First-principles data

C22H14N2 (P21/c, no. 14)
functional: PET-MAD-S 1.6+D3(BJ) (machine-learned potential)
volume: 9.1 Å³/atom
expt.: volume 9.59 Å³/atom (293 K, diffraction)

Mn2RuGaN (P4/mmm)
functional: GGA-PBEsol
volume: 11.2 Å³/atom

Sn3SSeTe (Imm2, no. 44)
functional: r²SCAN
volume: 28.7 Å³/atom

PbPdSe2O6 (C2/c)
functional: r²SCAN
volume: 16.1 Å³/atom

BaRhCoSnSi (Imm2)
functional: GGA-PBEsol
volume: 20.9 Å³/atom

GaAl2S3 (C2/m, no. 12)
functional: rev-vdW-DF2
volume: 22.0 Å³/atom

NbScO4 (P-4m2, no. 115)
functional: SevenNet-0 (machine-learned potential)
volume: 10.7 Å³/atom

ScLaOSe2 (P4/nmm, no. 129)
functional: vdW-DF2
volume: 24.3 Å³/atom